## ordered Sc0.5Al0.5N [#166]
r2SCAN results
cell volume per atom: 10 A^3/atom

## α-GeTe
r2SCAN results
formation energy per atom: 0.0 eV per atom
experimental value: formation enthalpy -32.64 kJ/mol (298 K)

## CuNi2Si [Fm-3m], on the lattice of LiNi2Si
r²SCAN+rVV10 results
net magnetic moment μ: 0.0 μB/atom

## B3 AlAs, +0.8% equibiaxial strain in (111)
r2SCAN results
electron effective mass: 0.32 m_e
experimental value: unstrained AlAs (zincblende, F-43m): electron mass 0.35 m_e (300 K)

## Mo2TiNb [#225]
PET-MAD-S 1.6 (machine-learned potential) results
shear modulus (VRH average): 39.22 GPa
VRH Young's modulus: 108.1 GPa
single-crystal elastic constant C11: 213.4 GPa
single-crystal elastic constant C12: 116.2 GPa
single-crystal elastic constant C44: 33.96 GPa
isotropic Poisson ratio (VRH): 0.379

## NaNCO [#160]
optB88-vdW results
electron effective mass: 0.64 m_e

## CsCl-type RuSi [Pm-3m]
PBEsol results
cell volume per atom: 12 A^3/atom

## AgAlS2 [P3m1]
PBEsol results
cell volume per atom: 18 A^3/atom
experimental value: volume 18.14 Å³/atom (diffraction)

## delafossite InCuO2 [#166], at 6 GPa
HSEsol results
calculated minimum direct band gap: 2.824 eV

## rock-salt ZrN [Fm-3m]
PBE results
cell volume per atom: 12 A^3/atom
experimental value: volume 11.99 Å³/atom (diffraction)

## ordered AlP0.5Sb0.5 [#115]
PET-OMat-S+D3(BJ) (machine-learned potential) results
direction-averaged lattice contribution to the thermal conductivity at room temperature: 32.31 W m-1 K-1
lattice thermal conductivity perpendicular to the c axis at room temperature: 35.01 W m-1 K-1
lattice contribution to the c-axis thermal conductivity at room temperature: 26.91 W m-1 K-1
isotopically pure lattice thermal conductivity κ_pure at room temperature, averaged over x, y and z: 32.97 W m-1 K-1

## half-Heusler NiYSb, at 1.5 GPa
PBEsol results
cell volume per atom: 20 A^3/atom
experimental value: NiYSb (F-43m) at ambient pressure: volume 20.96 Å³/atom (diffraction)

## CdZnS2 [P-4m2]
PBEsol results
cell volume per atom: 22 A^3/atom

## ordered GaP0.5Sb0.5 [#115], lattice fixed to that of Ga2PAs
PBEsol results
remark: doubtful: the gap is so narrow that the bands may be inverted
directionally averaged hole effective mass (harmonic mean): 0.139 m_e

## D022-Ga3Ti [#139]
MACE-MPA-0 (machine-learned potential) results
cell volume per atom: 16 A^3/atom
experimental value: volume 15.67 Å³/atom (diffraction)

## Al2CuRu [#123]
MACE-MPA-0 (machine-learned potential) results
single-crystal elastic constant C44: 88.75 GPa
isotropic Poisson ratio (VRH): 0.265
speed of sound (longitudinal, polycrystalline): 6.441 km/s
transverse elastic wave velocity in the polycrystal: 3.645 km/s
Debye temperature (elastic): 507.9 K

## TiWN [#31]
r2SCAN results
cell volume per atom: 12 A^3/atom

## α-Mg3Sb2, at 4 GPa
PBE+D4 results
cell volume per atom: 24 A^3/atom
experimental value: Mg3Sb2 (P-3m1) at ambient pressure: volume 26.18 Å³/atom (diffraction)

## AgIn [P3m1]
r2SCAN results
cell volume per atom: 21 A^3/atom

## cubic BAs, at 5 GPa
HSE06 results
calculated minimum direct band gap: 4.184 eV
experimental value: BAs (zinc blende, F-43m) at ambient pressure: smallest direct gap 4.12 eV (300 K, spectroscopic ellipsometry)

## MgKP [#129]
GW (G0W0 from LDA) results
calculated E_gap: 2.4 eV

## griceite (LiF)
GW (G0W0 from PBE) results
calculated E_gap: 13.7 eV
experimental value: band gap 13.6 eV (direct, at zone centre)

## wurtzite BP [#186], +0.8% equibiaxial strain in (11-20)
PBE+rVV10L results
cell volume per atom: 12 A^3/atom
experimental value: unstrained BP (F-43m): volume 11.68 Å³/atom (diffraction)

## ZnSiN2 [#160]
PBEsol+D3(BJ) results
calculated E_gap: 0.7 eV